formula	space group	system	theory	remark	result	observed
rock-salt KBr	Fm-3m	on the r2SCAN+rVV10 structure	B3LYP	-	computed band gap 5.99 eV	band gap 7.5 eV
russellite bismuth tungsten oxide	-	-	rVV10	-	energy of formation -1.90 eV/atom	formation enthalpy -1441 kJ/mol (oxide-melt solution calorimetry)
ZnCr2O4 (zinc chromite)	Fd-3m	-	revTPSS	-	spin moment of Cr 2.34 μB	-
B4C (tetraboron carbide)	Cm	-	r2SCAN+rVV10	-	energy of formation -0.13 eV/atom	B4C (R-3m): formation enthalpy -71.1 kJ/mol (298.15 K)
Li2WO4	R-3	-	optB88-vdW	-	lattice constant a 14.391 Å; lattice constant c 9.611 Å	a = 14.361, c = 9.602 Å (phenakite type, single crystal, X-ray diffraction)
SmScO3 (samarium scandium oxide)	Pnma	-	optB88-vdW	-	isotropic shear modulus 85.6 GPa; isotropic Young's modulus 220 GPa; isotropic Poisson's ratio 0.285; elastic constant C11 299 GPa; elastic constant C12 116 GPa; elastic constant C13 127 GPa	-
CoPS3 (cobalt thiophosphate)	C2/m	-	rev-vdW-DF2	-	energy of formation -0.29 eV/atom	-
Ba3MgSb2O9	P63/mmc	-	DFT-r2SCAN	of the electrons alone, at long wavelengths	birefringence 0.0300	-
rutile-type osmium(IV) oxide	-	-	MACE-MPA-0 (a learned potential that was trained on PBE), at its own relaxed structure and not DFT's	-	volume 10.9 Å³/atom	volume 10.75 Å³/atom (diffraction)
antifluorite dipotassium monoxide	-	-	PBE+D3	-	energy of formation -1.15 eV/atom	formation enthalpy -86.4 kcal/mol, or -1.25 eV/atom (anti-fluorite, 298 K)
ZnSc2S4	Fd-3m	on the r2SCAN structure	PBE0	-	computed least direct gap 2.24 eV	optical gap 2.1 eV (at 300 K, by optical measurement)
Cs2CdGe3S8	P212121	-	RPBE	it relaxed far from the starting structure	lattice constant a 7.743 Å; lattice constant b 14.628 Å; lattice constant c 17.741 Å	a = 7.419, b = 12.51, c = 17.084 Å (293 K, diffraction, on the paper's own axes)
K2CuNbS4	Fddd	-	revTPSS	-	energy of formation -1.05 eV/atom	-
A15 Zr3Au	Pm-3n	-	DFT-r2SCAN	-	lattice constant a 5.508 Å	a = 5.482 Å (A15)
YbFe2O4	R-3m	-	DFT (LDA)	-	energy of formation -2.03 eV/atom	-
hcp titanium	-	-	DFT-r2SCAN	-	volume 17.3 Å³/atom	volume 17.66 Å³/atom (diffraction)
BiTeCl (bismuth tellurium chloride)	P63mc	-	LAK	-	lattice constant a 4.396 Å; lattice constant c 12.733 Å	a = 4.241 Å
3C-carborundum	F-43m	-	r2SCAN+D4	-	isotropic shear modulus 205 GPa; isotropic Young's modulus 473 GPa; isotropic Poisson's ratio 0.157; elastic constant C11 416 GPa; elastic constant C12 137 GPa; elastic constant C13 137 GPa	shear modulus 191 GPa (β), Young's modulus 400 GPa (β, ceramic), Poisson's ratio 0.21 (CVD, 99.9995% pure), C11 395 GPa (3C, single crystal), C12 142 GPa (cubic)
SrBi2Nb2O9 (strontium bismuth niobium oxide)	Cmc21	-	r2SCAN0	-	lattice constant a 24.850 Å; lattice constant b 5.540 Å; lattice constant c 5.566 Å	a = 25, b = 5.506, c = 5.506 Å (diffraction, on the paper's own axes)
beta-plumbous fluoride	-	-	OFR2	-	isotropic shear modulus 23.3 GPa; isotropic Young's modulus 63.5 GPa; isotropic Poisson's ratio 0.365; elastic constant C11 114 GPa; elastic constant C12 61.1 GPa; elastic constant C13 61.1 GPa	shear modulus 22.43 GPa (fluorite, 298 K, Hill average of single-crystal elastic constants, resonance), Young's modulus 60.6 GPa (β), Poisson's ratio 0.333 (fluorite, single crystal, 300 K, Hill average of single-crystal constants, ultrasonic pulse), C11 88.8 GPa (cubic, single crystal, 300 K), C12 47.2 GPa (cubic, single crystal, 300 K)
alpha-bismuth iron oxide	-	-	B3LYP	-	lattice constant a 5.641 Å; lattice constant c 14.278 Å	a = 5.58, c = 13.9 Å (rhombohedrally distorted perovskite R3c)
Li2ZnSnSe4	Pc	-	DFT-PBEsol	-	energy of formation -0.78 eV/atom	-
RbAuI3	C2/m	on the r2SCAN+rVV10 structure	r2SCAN0	-	computed band gap 1.45 eV	band gap 1.11 eV (distorted double perovskite, monoclinic, powder absorption spectroscopy)
demicheleite-(Cl) (bismuth thiochloride)	Pnma	on the r2SCAN+rVV10 structure	mTASK	-	computed least direct gap 3.11 eV	band gap 1.89 eV (experimental value quoted from Springer Materials)
layered perovskite SRO214	I4/mmm	-	LAK	-	energy of formation -2.39 eV/atom	-
NaBa4Sb3O12	Im-3m	-	PBE+D3	of the electrons alone, at long wavelengths	refractive index 2.09; birefringence 0.000	-
NiO	Fm-3m	-	HSE06+D3	D3 may have made this false	highest phonon at Γ with LO-TO splitting 600 cm⁻¹; LO phonon at Γ 600 cm⁻¹	zone-centre LO phonon 577 cm⁻¹ (298 K, neutron scattering)
Na	Im-3m	-	DFT-HSE06	-	elastic constant C44 6.2 GPa; elastic constant C66 6.2 GPa	C44 4.2 GPa (cubic, single crystal, 298 K, adiabatic)
kagome-staircase nickel orthovanadate	-	-	LAK	-	spin moment of Ni 1.67 μB	ordered moment 2.28 μB (single crystal, for Ni, 0.1 K, single-crystal neutron diffraction)
Zn3In2S6	P3m1	-	r2SCAN+D4	-	energy of formation -0.82 eV/atom	-
ordered scheelite-type bismuth iron molybdate	-	-	DFT-PBE	-	electronic permittivity 6.10	-
hcp technetium	P63/mmc	-	DFT-r2SCAN	-	cohesive energy 6.25 eV per atom	cohesive energy 158 kcal/mol (298 K)